First-principles data

At the PET-OMat-S (machine-learned potential) level, Ni$_3$Co$_4$Mn (P$\bar{4}$m2) (remark: without LO-TO splitting) shows a highest-frequency Γ mode without LO–TO splitting of 270 1/cm.
According to vdW-DF, Nb$_4$Zr$_2$C$_3$N$_3$ (P3m1) (lattice fixed to that of Ta$_2$Nb$_4$C$_3$N$_3$) has a N(E) within ~0.4 eV of E$_F$ of 0.317 states/eV per atom.
According to WC, Pb$_6$S$_3$Se$_2$Te (P4/mmm) (external pressure of 1 GPa) has a calculated E$_g$ of 0.0 eV.
At the GW (G0W0@PBE) level, 2H-ScCuO$_2$ (P6$_3$/mmc) (-1% (0001) biaxial strain) shows a calculated minimum vertical band gap of 3.554 eV. In experiments on unstrained ScCuO2 (3-layer polytype, R-3m), the optical gap is 3.88 eV (powder, UV-vis absorption spectra).